{"compound": "Ni₅Pd₂Fe", "space_group": "I4/mmm, no. 139", "system": "neutral missing Pd atom (v_Pd), cell size N_atoms = 32", "method": "r2SCAN", "DOS within ~0.4 eV of E_F [states/eV per atom]": 0.794, "electron spin polarization in an energy window around E_F [%]": -61.76, "total magnetic moment per cell [μ_B]": 28.69, "maximum spin magnetic moment on a single atom [μ_B]": 3.212}
{"compound": "Mo2V2S5Se3", "space_group": "P1", "system": "Sb substituting for Mo (next to 3 S and 3 Se), 1 in 4", "method": "r2SCAN+D3(BJ)-ATM", "remark": "doubtful: a missing or small moment may come from starting with too little spin, or none", "DOS within ~0.4 eV of E_F [states/eV per atom]": 0.494}
{"compound": "Mo₄Zr₄CN₇", "space_group": "Pm, no. 6", "system": "neutral missing N atom (v_N) (site 1 of 7), cell size N_atoms = 32", "method": "r2SCAN+SOC", "DOS within ~0.4 eV of E_F [states/eV per atom]": 0.393}
{"compound": "BiBa₄Se₂", "space_group": "I4₁/amd, no. 141", "system": "La atom occupying a Ba lattice site (La_Ba), 1-in-16 replacement", "method": "LDA", "DOS within ~0.4 eV of E_F [states/eV per atom]": 0.754}
{"compound": "CoSi4", "space_group": "P3121", "system": "neutral Si vacancy (site 3 of 3), 30-atom cell", "method": "r2SCAN", "remark": "doubtful: the average over energy may be far from the value at the Fermi level itself, and can even change the other way", "DOS within ~0.4 eV of E_F [states/eV per atom]": 0.247}
{"compound": "Ta3Mo", "space_group": "I4/mmm", "system": "neutral Ta vacancy (site 2 of 3), 32-atom cell", "method": "r2SCAN", "DOS within ~0.4 eV of E_F [states/eV per atom]": 1.053}
{"compound": "CrNbCN", "space_group": "R3m", "method": "rev-vdW-DF2", "DOS within ~0.4 eV of E_F [states/eV per atom]": 0.452, "electron spin polarization in an energy window around E_F [%]": 16.03, "maximum spin magnetic moment on a single atom [μ_B]": 2.106}
{"compound": "Ni₂Pd₈Fe", "space_group": "C2/m, no. 12", "method": "HSE06", "DOS within ~0.4 eV of E_F [states/eV per atom]": 0.389, "electron spin polarization in an energy window around E_F [%]": -50.09, "maximum spin magnetic moment on a single atom [μ_B]": 3.830}
{"compound": "In₄Ag₁₅Au", "space_group": "P4/mmm, no. 123", "system": "Si atom occupying an In lattice site (Si_In) (site 2 of 2), 1-in-8 replacement", "method": "LDA", "DOS within ~0.4 eV of E_F [states/eV per atom]": 0.302}
{"compound": "SnIn", "space_group": "P-6m2, no. 187", "system": "Ga atom occupying an In lattice site (Ga_In), 1-in-18 replacement", "method": "LDA", "remark": "doubtful", "DOS within ~0.4 eV of E_F [states/eV per atom]": 0.498}
{"compound": "Pb₄Si₄Ge₃C₅", "space_group": "Imm2, no. 44", "method": "SCAN", "DOS within ~0.4 eV of E_F [states/eV per atom]": 0.222}
{"compound": "Ga₃Al₃As₂Sb₄", "space_group": "C222, no. 21", "method": "r2SCAN+D3(BJ)-ATM+SOC", "DOS within ~0.4 eV of E_F [states/eV per atom]": 0.341}
{"compound": "Ni₁₂CoRh₃", "space_group": "P4/mmm, no. 123", "method": "r2SCAN", "DOS within ~0.4 eV of E_F [states/eV per atom]": 1.106, "electron spin polarization in an energy window around E_F [%]": -67.47, "maximum spin magnetic moment on a single atom [μ_B]": 2.059}
{"compound": "SnNiRhLaSb", "space_group": "Cmme, no. 67", "system": "Bi atom occupying a Sb lattice site (Bi_Sb), 1-in-6 replacement", "method": "PBEsol", "DOS within ~0.4 eV of E_F [states/eV per atom]": 0.583}
{"compound": "Sc₂AsSe", "space_group": "P4/mmm, no. 123", "system": "neutral missing As atom (v_As), cell size N_atoms = 32", "method": "PBEsol", "DOS within ~0.4 eV of E_F [states/eV per atom]": 0.443}
{"compound": "Au₂IrMg₃", "space_group": "P4/mmm, no. 123", "system": "In atom occupying a Mg lattice site (In_Mg) (next to 4 Au, 4 Ir and 6 Mg), 1-in-12 replacement", "method": "HSE06", "DOS within ~0.4 eV of E_F [states/eV per atom]": 0.222}
{"compound": "Cr", "space_group": "Im-3m, no. 229", "system": "Cu on a lattice site (Cu_Cr), 1-in-32 replacement", "method": "LDA", "DOS within ~0.4 eV of E_F [states/eV per atom]": 0.816}
{"compound": "Co2B", "space_group": "I4/mcm", "method": "PBEsol", "DOS within ~0.4 eV of E_F [states/eV per atom]": 1.061, "electron spin polarization in an energy window around E_F [%]": -47.30, "maximum spin magnetic moment on a single atom [μ_B]": 0.950, "measured": "ordered moment 0.76 μB (tetragonal I4/mcm, for Co, magnetization)"}
{"compound": "CoFeSi", "space_group": "Pnma, no. 62", "system": "Ir atom occupying a Co lattice site (Ir_Co), x_Ir = 12.5%", "method": "MVS", "DOS within ~0.4 eV of E_F [states/eV per atom]": 0.758, "electron spin polarization in an energy window around E_F [%]": -56.13, "total magnetic moment per cell [μ_B]": 24.62, "maximum spin magnetic moment on a single atom [μ_B]": 2.651}
{"compound": "NiAs-type SnPt", "system": "Bi atom occupying a Sn lattice site (Bi_Sn), 1-in-16 replacement", "method": "LAK", "DOS within ~0.4 eV of E_F [states/eV per atom]": 0.355}
{"compound": "H-phase AlTi₂N", "system": "Ag atom occupying an Al lattice site (Ag_Al), x_Ag = 25%", "method": "HSE06", "DOS within ~0.4 eV of E_F [states/eV per atom]": 0.328}
{"compound": "Ru₃LaBa₄O₁₂", "space_group": "R-3m, no. 166", "system": "Fe atom occupying a Ru lattice site (Fe_Ru) (site 1 of 2), 1-in-6 replacement", "method": "r2SCAN", "remark": "not the ground state; doubtful: the run may have ended in a false, metastable or unconverged electronic or spin state", "DOS within ~0.4 eV of E_F [states/eV per atom]": 0.250, "electron spin polarization in an energy window around E_F [%]": -91.71, "total magnetic moment per cell [μ_B]": 12, "maximum spin magnetic moment on a single atom [μ_B]": 1.626}
{"compound": "Sc4SbS3", "space_group": "P63/mmc", "system": "Pb substituting for Sb, 1 in 6", "method": "r2SCAN", "DOS within ~0.4 eV of E_F [states/eV per atom]": 0.510}
{"compound": "Ga₂ScLa", "space_group": "P4/mmm, no. 123", "system": "Hf atom occupying a La lattice site (Hf_La), 1-in-8 replacement", "method": "r2SCAN", "DOS within ~0.4 eV of E_F [states/eV per atom]": 0.579}